[r2SCAN+rVV10] CoLuC (P4_2/mmc): max. atomic moment = 1.40 μB, spontaneous magnetization = 0.05 T, absolute spin polarisation at the Fermi level = 41 %, energy by which FM order is favored over the best competing order = -43.7 meV per magnetic atom
[HSE06] Zn6SiO8 (I-42m): calculated energy band gap = 3.32 eV
[r2SCAN+rVV10] Ni2TlS3 (R-3m): static k value = 22.5
[r2SCAN] PdSrH (P4/mmm): mass density = 6.10 g/cm^3, formation energy with respect to competing phases = 90 meV per atom, cohesive energy per atom = 3.31 eV per atom, density of states at the Fermi level = 0.30 per eV per atom
[r2SCAN+rVV10] Ba2RbI4Cl (I4/mcm): V/N = 40.4 Å³ per atom
[r2SCAN] CuKTe (P6_3/mmc): magnetic moment = 0.00 μ_B/atom
[r2SCAN with spin-orbit coupling] Au3BaGe (P4mm): r2SCAN average energy separation of spin-split bands at the Fermi level = 133 meV
[rev-vdW-DF2] SbSeI (Pnma): V/N = 31.9 Å³ per atom; vs experiment: volume 31.15 Å³/atom (diffraction)
[HSE06] tetragonal MgSr2TeO6: magnetic moment = 0.00 μ_B/atom
[a symmetry test for piezoelectricity] Mg5Na4Se5Cl4 (Pmmn): magnitude of the longitudinal piezoelectric coefficient d33 along c = 0.0 pC/N, maximum thickness-mode coupling k_t² for longitudinal bulk acoustic waves = 0.0 %, d33,max = 0.0 pC/N, maximum longitudinal piezoelectric constant e33 = 0.00 C m⁻², largest thin-film transverse piezoelectric coefficient e31,f = 0.00 C m⁻², highest longitudinal piezoelectric g constant = 0 mV m/N
[r2SCAN] SrB6 (Pm-3m): spectral width of the hyperbolic region = 0.00 eV, plasmonic quality factor −ε1/ε2 at 633 nm = 0.00
[HSE06] GeAsP (Pmc21): calculated minimum direct energy gap = 2.06 eV
[HSE06, on the structure from r2SCAN] CaSiF6 (R-3): high-frequency dielectric constant (HSE06) = 1.85
[r2SCAN+rVV10] InBi2NaS4 (Imma): magnetic moment = 0.00 μ_B/atom
[HSE06] cubic SnMg2: calculated minimum direct energy gap = 2.05 eV; vs experiment: smallest direct gap 1.2 eV
[HSE06] CdSr2As2 (Cmc2_1): magnetic moment = 0.00 μ_B/atom
[r2SCAN] Rb3TaO4 (Pnma): ε_inf = 2.61
[r2SCAN] IrLaAs (I4_1md): mass density = 10.14 g/cm^3, formation energy with respect to competing phases = 56 meV per atom, cohesive energy per atom = 5.81 eV per atom, density of states at the Fermi level = 0.52 per eV per atom
[PBEsol] Rh2Ca3Ge3 (Cmcm): spin polarization of the current (negative for minority spin) = 0.0 %
[phonons alone in r2SCAN, at 300 K] Pb2TiZr3C2 (P3m1): electron MFP at 300 K from r²SCAN = 7.1 nm
[r2SCAN, for the best-conducting or the mean polarisation] Li2AuGa (F-43m): lowest plasmon energy for the most conductive or the average polarisation = 3.34 eV
[r2SCAN] IrLaSi2 (Cmcm): mass density = 8.26 g/cm^3, formation energy with respect to competing phases = -12 meV per atom, density of states at the Fermi level = 0.46 per eV per atom
[vdW-DF-cx] PbSrS2 (P4/mmm): magnetic moment = 0.00 μ_B/atom
[G0W0 from r2SCAN] WOBr4 (I4), start: r²SCAN: lowest direct QP gap from one-shot GW starting from r2SCAN = 2.20 eV, difference between the direct and fundamental band gaps (G0W0 from r2SCAN) = 0.00 eV